DFT results

| Crystal | Space group | Case | experiment | Functional | Remark | Volume [Å³/atom] |
|---|---|---|---|---|---|---|
| MnO2 | Pnnm, orthorhombic | - | MnO2 (P42/mnm): volume 9.30 Å³/atom (diffraction) | SevenNet-0+D3(BJ) (machine-learned potential) | not the ground state; doubtful | 9.6 |
| NaInS2 | R-3m, rhombohedral | (0001) plane strained biaxially by +1% | unstrained NaInS2 (R-3m): volume 20.76 Å³/atom (diffraction) | PET-MAD-S 1.6 (machine-learned potential) | - | 21.3 |
| Co2P | Fm-3m | +0.75% biaxial strain in the (001) plane | unstrained Co2P (Pnma): volume 10.92 Å³/atom (diffraction) | PET-OMat-S (machine-learned potential) | - | 11.5 |
| Ga3Al2P3As2 | Imm2, orthorhombic | - | - | r2SCAN meta-GGA | - | 21.3 |